{"formula": "V₂CuAl₃", "sg": "P6₃/mmc", "xc": "r2SCAN", "atomic volume [A^3/atom]": 14}
{"formula": "La3Ga4Si4", "sg": "C2/m", "xc": "r2SCAN", "atomic volume [A^3/atom]": 21}
{"formula": "C28H18N4O2", "sg": "P-1", "xc": "r2SCAN+rVV10", "atomic volume [A^3/atom]": 10, "lab value": "volume = 11.07 Å³/atom (diffraction)"}
{"formula": "CaAu₅In₂", "sg": "Immm", "xc": "r2SCAN", "atomic volume [A^3/atom]": 22}
{"formula": "Cs₂HfMo₃O₁₂", "sg": "C2/c", "xc": "r2SCAN", "atomic volume [A^3/atom]": 20, "lab value": "Cs2HfMo3O12 (Cc): volume = 19.41 Å³/atom (diffraction)"}
{"formula": "C₇H₅I₂O₂Re", "sg": "C2/m", "xc": "r2SCAN+rVV10", "atomic volume [A^3/atom]": 15, "lab value": "volume = 15.91 Å³/atom (293 K, diffraction)"}
{"formula": "HfWCr4", "sg": "F-43m", "xc": "r2SCAN", "atomic volume [A^3/atom]": 14}
{"formula": "RaSrMnAmO₆", "sg": "F4̄3m", "xc": "r2SCAN+U", "atomic volume [A^3/atom]": 14}